{"formula": "hafnium titanate", "sg": "P2₁/m", "xc": "GGA-PBE", "lattice constant a [Å]": 6.036, "lattice constant b [Å]": 3.632, "lattice constant c [Å]": 6.983, "density [g/cm³]": 6.798, "mean distance to the nearest neighbour [Å]": 1.914, "β of the conventional cell [°]": 112.1, "experimental value": "HfTiO4 (Pbcn): density = 7.21 g/cm³"}
{"formula": "Al₂AsSb", "sg": "Cm", "xc": "GGA-PBEsol", "lattice constant a [Å]": 7.253, "lattice constant b [Å]": 4.188, "lattice constant c [Å]": 7.272, "density [g/cm³]": 3.996, "mean distance to the nearest neighbour [Å]": 2.518, "mean distance from Sb to its 4 nearest neighbours [Å]": 2.626}
{"formula": "K₄SnTe₄", "sg": "P-43m", "xc": "GGA-PBEsol", "lattice constant a [Å]": 7.120}
{"formula": "TaNbO₅", "sg": "P2/m", "xc": "GGA-PBEsol", "lattice constant a [Å]": 6.796, "lattice constant b [Å]": 3.855, "lattice constant c [Å]": 7.677, "density [g/cm³]": 6.094, "mean distance to the nearest neighbour [Å]": 1.927, "β of the conventional cell [°]": 106.5}
{"formula": "Al₄AsSb₃", "sg": "R3m", "case": "point defect Sn_Sb (site 3 of 3), +3% (0001) biaxial strain ({111} of the parent cubic lattice), 1 out of 12 replaced", "xc": "GGA-PBEsol", "lattice constant a [Å]": 4.399, "lattice constant c [Å]": 41.35, "mean distance from the doped site to its 4 nearest neighbours [Å]": 2.668, "change in volume per atom [%]": 0.476}
{"formula": "AuCuSn₂", "sg": "P3m1", "case": "point defect In_Sn (site 1 of 6), doped with 5.56% indium", "xc": "r²SCAN", "lattice constant a [Å]": 4.245, "lattice constant c [Å]": 15.91, "mean distance from the doped site to its 6 nearest neighbours [Å]": 2.759, "change in volume per atom [%]": -0.261}
{"formula": "TiPd₂Zn", "sg": "P4/mmm", "case": "point defect Mn_Ti, doped with 12.5% manganese", "xc": "GGA-PBEsol", "lattice constant a [Å]": 3.203, "lattice constant c [Å]": 5.644, "mean distance from the doped site to its 10 nearest neighbours [Å]": 2.725, "change in volume per atom [%]": -0.461}
{"formula": "AgCuNiSn", "sg": "Pmm2", "case": "point defect In_Sn (site 2 of 2), doped with 25% indium", "xc": "GGA-PBE", "lattice constant a [Å]": 4.439, "lattice constant b [Å]": 5.473, "lattice constant c [Å]": 5.135, "mean distance from the doped site to its 12 nearest neighbours [Å]": 2.824, "change in volume per atom [%]": -0.125}
{"formula": "2H-niobium disulphide", "xc": "PBE+D3(BJ)", "lattice constant a [Å]": 3.302, "lattice constant c [Å]": 11.87, "density [g/cm³]": 4.652, "mean distance to the nearest neighbour [Å]": 2.464, "mean spacing of the layers [Å]": 5.936, "experimental value": "a = 3.31, c = 11.89 Å (2H, diffraction), density = 4.41 g/cm³ (hexagonal)"}
{"formula": "KBi2", "sg": "I41/amd", "case": "Sr substituting for K, under +3.6% of biaxial strain in the (001) plane, 25% Sr", "xc": "GGA-PBEsol", "lattice constant a [Å]": 6.922}
{"formula": "germanium monosulfide", "case": "point defect Br_S in a sheet, substituted fraction x = 1/16", "xc": "GGA-PBE", "lattice constant a [Å]": 3.657, "lattice constant b [Å]": 4.448, "height between the outermost atoms [Å]": 3.876, "mean distance from the doped site to its 3 nearest neighbours [Å]": 2.882, "change in area per atom [%]": 0.394}
{"formula": "hexagonal diamond tin", "sg": "P6₃/mmc", "case": "point defect As_Sn, substituted fraction x = 1/36", "xc": "GGA-PBEsol", "lattice constant a [Å]": 4.605, "lattice constant c [Å]": 7.548, "mean distance from the doped site to its 4 nearest neighbours [Å]": 2.743, "change in volume per atom [%]": -0.668}
{"formula": "TaMo₃N₄", "sg": "P-6m2", "case": "point defect Ti_Ta, substituted fraction x = 1/4", "xc": "GGA-PBEsol", "lattice constant a [Å]": 2.849, "lattice constant c [Å]": 11.33, "mean distance from the doped site to its 6 nearest neighbours [Å]": 2.156, "change in volume per atom [%]": -0.821}
{"formula": "calcite lutetium borate", "sg": "R-3c", "xc": "GGA-PBEsol", "lattice constant a [Å]": 4.921, "lattice constant c [Å]": 16.08, "experimental value": "a = 4.913, c = 16.214 Å (calcite type)"}
{"formula": "WMo₃S₈", "sg": "P-6m2", "case": "point defect Sb_Mo (site 2 of 2), substituted fraction x = 1/12", "xc": "PBE+D3(BJ)", "lattice constant a [Å]": 3.185, "lattice constant c [Å]": 24.02, "mean distance from the doped site to its 6 nearest neighbours [Å]": 2.513, "change in volume per atom [%]": 1.597}
{"formula": "β-GaAlO₃", "xc": "GGA-PBE", "lattice constant a [Å]": 12.17, "lattice constant b [Å]": 2.994, "lattice constant c [Å]": 5.788, "density [g/cm³]": 4.701, "mean distance to the nearest neighbour [Å]": 1.867, "β of the conventional cell [°]": 104.2}